CoFe (100) surface [Cmmm, #65], 4.2 Å thin film / WC / net magnetization: 2.30 μ_B/atom
epsilon-HfH2 (100) surface, 5.2 Å thin film / PET-MAD-S 1.6 (machine-learned potential) / surface energy γ: 2.07 J/m^2
NiAs-type PtSn, neutral tin vacancy defect, Sn-rich environment, 32 atoms per supercell / DFT (r2SCAN) / E_f: 2.39 eV
Ge9Si [R3m, #160], neutral germanium vacancy defect (site 5 of 9), 30-site supercell / rSCAN / computed HOMO-LUMO energy gap ΔEHL: 0.000 eV
WSiC2 [R3m], (11-20) surface, 6.2 Å film / DFT (PBE) / surface energy γ: 1.93 J/m^2
Ta2NbCN2 [Amm2] / PET-OMAD-S (machine-learned potential) / V/N: 11.5 Å³ per atom
YFeNiSi2 [I-4m2, #119] / PET-OMat-S (machine-learned potential) / formation energy from the elements: -0.77 eV/atom
Li2TaNbO6 [R3, #146] / DFT (r2SCAN) / Voigt–Reuss–Hill shear modulus: 79.38 GPa / Hill-averaged Young's modulus: 196.6 GPa / elastic modulus C11: 223.0 GPa / elastic modulus C12: 59.08 GPa / elastic modulus C13: 76.56 GPa / elastic modulus C33: 262.6 GPa
NaLiBa2H6 [Fm-3m, #225], lead substitutional on sodium, 1 in every 4 substituted / DFT (PBE) / lattice constant a: 8.367 Å / avg. dopant–NN distance (6 neighbors): 2.263 Å / volumetric strain based on volume per atom: 4.350 %
ScHgGaO4 (11-20) surface [R3m, #160], 8.3 Å thin film / DFT (PBEsol) / electron affinity (EA): 4.58 eV
In8PN3As4 [R3m] / PET-OMAD-S (machine-learned potential) / V/N: 22.7 Å³ per atom
SnGeSeTe (11-20) surface [R3m, #160], 6.3 Å thin film / DFT (r2SCAN) / surface energy γ: 0.35 J/m^2
InGa3Se2S2 [Pm, #6], free-standing 2D crystal, 1-layer slab / DFT (PBE) / electron affinity (EA): 3.79 eV
W3MoS8 [P-6m2, #187], neutral sulfur vacancy defect (site 2 of 4), 48-atom host supercell, chemical potentials taken from the elemental phases / optB88-vdW (remark: doubtful: it includes the strain energy of another functional's geometry) / E_f: 3.30 eV
monoclinic WP2 (100) surface, 11.1 Å thin film / RPBE / computed energy band gap: 0.00 eV; vs experiment: bulk WP2 (Cmc21): band gap 0 eV (a metal, no gap)
NaLaO2 (110) surface [I41/amd, #141], 10.2 Å thin film / CHGNet 0.3.0 (machine-learned potential) / surface energy γ: 0.91 J/m^2
In2TeSe [R3m] / r2SCAN+D3(BJ) / lattice constant a: 4.171 Å / c-axis lattice parameter: 26.10 Å
Sc2AlN3 (110) surface [I4/mmm, #139], 4.4 Å thin film / DFT (PBE) / electron affinity (EA): 2.43 eV
SnSiO4 [C2, #5] / DFT (PBE) / shortest interatomic distance: 1.629 Å
SrPb2MgNb2O9 [P-3m1] / PW91 (remark: doubtful: it includes the strain energy of another functional's geometry) / formation energy from the elements: -2.41 eV/atom
Cd2AsPSe6 [R3, #146], free-standing 2D crystal, 1-layer slab / HSE06@PBE / computed energy band gap: 1.90 eV
CoNiAl2 (110) surface [P4/mmm, #123], 4.0 Å thin film / DFT (PBEsol) / near-Fermi-level density of states (DOS, window half-width ≈ 0.2 eV): 0.822 states/eV per atom
Si2N2O (010) surface [Cmc21, #36], 11.0 Å thin film / DFT (PBEsol) / surface energy γ: 2.18 J/m^2
Al4P3As (11-20) surface [R3m, #160], 5.9 Å thin film / DFT (PBE) / surface energy γ: 0.89 J/m^2
Ta2Nb2Mo2C3 [C2/m, #12] / PET-MAD-S 1.6 (machine-learned potential) / formation energy from the elements: -0.48 eV/atom
Sc3B5As8 [Pm, #6], carbon substitutional on arsenic (site 8 of 8), 1 in every 16 substituted / DFT (PBEsol) / substitution energy E_sub: 2.03 eV
MgBe2B2O6 [Pnnm, #58] / DFT (PBEsol) / formation energy from the elements: -2.46 eV/atom
C54-TiSi2 (100) surface, 6.0 Å thin film / PET-OMat-S (machine-learned potential) / surface energy γ: 2.01 J/m^2
CaFCl (11-20) surface [P63/mmc, #194], 5.9 Å thin film / DFT (PBE) / E_vac − E_VBM: 6.70 eV
SnGe3 [R3m, #160], neutral tin vacancy defect, 28-site supercell / DFT (PBEsol) / avg. 1NN radial relaxation around the defect (+ outward, − inward): -0.581 Å / maximum host-atom displacement: 0.701 Å
AuAg3, (111)-oriented slab, approximately 10 Å thick, with Cd on the outermost Ag sites / DFT (PBE) (remark: doubtful) / near-Fermi-level density of states (DOS, window half-width ≈ 0.2 eV): 0.234 states/eV per atom
WMo2 (10-10) surface [P-3m1, #164], 7.7 Å thin film / DFT (PBEsol) / surface energy γ: 3.45 J/m^2